## Pd₃In (Pm3̄m)
DFT (r2SCAN) results
V/N: 16.0 Å^3/atom

## Ta₄WCr (P4/mmm)
DFT-PBEsol results
V/N: 16.2 Å^3/atom

## YNiGe₂ (Amm2)
DFT (r2SCAN) results
V/N: 20.3 Å^3/atom

## PbClI (P3m1)
rVV10 results
V/N: 36.4 Å^3/atom

## TaNbVW (F4̄3m)
hybrid DFT (HSE06) results
V/N: 16.1 Å^3/atom

## Y₃Ru₂In (P4/mmm), +2% isotropic strain within the (110) plane
hybrid DFT (HSE06) results
V/N: 22.3 Å^3/atom

## In₅As₄Sb (R3m), P = 1 GPa
DFT-PBEsol results
V/N: 28.9 Å^3/atom

## Na₃TeF (Pm3̄m), P = 2 GPa
DFT (r2SCAN) results
V/N: 19.3 Å^3/atom

## V₃Al₄ (Immm)
PET-OMAD-S (machine-learned potential) results
V/N: 14.2 Å^3/atom

## CaMg7O8 (P3m1)
r2SCAN0+SOC results
V/N: 12.2 Å^3/atom

## CsRbCd₂As₂ (P3̄m1)
DFT-PBEsol results
V/N: 32.8 Å^3/atom

## Ti₂Ni (I4/mmm)
DFT (r2SCAN) results
V/N: 14.4 Å^3/atom
lab value: Ti2Ni (Fd-3m): volume = 14.94 Å³/atom (diffraction)

## ErAuCu₄ (F4̄3m), +1.2% isotropic strain within the (001) plane
DFT-PBEsol results
V/N: 14.5 Å^3/atom

## RePd2PtO6 (Cmmm)
DFT (r2SCAN) results
V/N: 11.4 Å^3/atom

## Re₄S₄Te₃Se (R3m), -0.5% isotropic strain within the (0001) plane
DFT-PBEsol results
V/N: 20.2 Å^3/atom

## Pt₂GaSi (P4/mmm)
PET-OMat-S (machine-learned potential) results
V/N: 15.2 Å^3/atom

## Mo₂Co₅Pt (Amm2)
SevenNet-0 (machine-learned potential) results
V/N: 12.3 Å^3/atom

## Sr2SnO4 (Cmce), -1% biaxial strain in the (100) plane
DFT-PBEsol results
V/N: 14.6 Å^3/atom

## Cd₃S₂Se (P31m)
Stillinger-Weber (force field) results
V/N: 25.8 Å^3/atom

## V₃W₂ (I4/mmm)
hybrid DFT (HSE06) results
V/N: 14.1 Å^3/atom

## TaW₂N₃ (P6₃mc)
DFT-PBEsol results
V/N: 12.0 Å^3/atom

## Zn4SeTe3 (Amm2)
PET-OMAD-S (machine-learned potential) results
V/N: 26.6 Å^3/atom

## CsIBr2 (R-3m)
PET-OMAD-S+D3(BJ) (machine-learned potential) results
V/N: 35.1 Å^3/atom

## InSbSe₂ (R3̄m)
DFT (r2SCAN) results
V/N: 27.2 Å^3/atom